Task: estimate the PBEsol result for the magnesium cadmium zinc selenide MgCdZnSe3 (P1, #1) (remark: without LO-TO splitting).
Answer: highest zone-center phonon 288 cm⁻¹

Task: estimate the HSE06 result for yttrium indium oxide (YInO3) (P63/mmc, #194).
Answer: volume 14.1 Å³ per atom
Measurements on YInO3 (P63cm) find a volume of 13.86 Å³/atom (diffraction).

Task: estimate the HISS result for K6Au2IBr3 (C2).
Answer: volume 39.0 Å³ per atom

Q: What does WC give for CsAgPo (P4/nmm, #129)?
A: The volume is 36.5 Å³ per atom.

Task: estimate the PBEsol+D3 result for ordered Cs0.5RbNa1.5As (R-3m, #166).
Answer: calculated smallest direct gap 0.223 eV

Task: estimate the N12 result for the magnesium zinc telluride MgZn5Te6 (Pmm2, #25).
Answer: electron effective mass 0.10 electron masses

Q: What does r²SCAN give for YScPd2 (Fm-3m)?
A: The formation energy is -0.89 eV per atom.

Task: estimate the PBEsol result for ordered AlSb0.25As0.75 (Pm-3m, #221).
Answer: volume 19.4 Å³ per atom

Q: What does TPSS give for Mo3W2Ru intermetallic (P4/mmm, #123)?
A: The density of states within about 0.2 eV of the Fermi level is 0.967 states/eV per atom.

Q: What does PBEsol give for the vanadium niobium nitride VNb5N6 (P-62m, #189)?
A: The lowest optical phonon at the zone centre (negative if imaginary) is 186.3 cm⁻¹, the resistivity from phonons at 300 K (in the basal plane) is 21.67 μΩ cm, the resistivity from phonons at 300 K (along c) is 15.18 μΩ cm, the electron-phonon coupling constant λ is 0.181 and the electrons' mean free path at 300 K is 12.61 nm.

Q: What does r²SCAN give for InPS4 (I-4, #82)?
A: The volume is 24.9 Å³ per atom.
As measured, InPS4 (I-4) has a volume of 23.87 Å³/atom (diffraction).

Q: What does PBEsol give for LaAsS2 (Cm)?
A: The lowest optical phonon at the zone centre (negative if imaginary) is 48.37 cm⁻¹.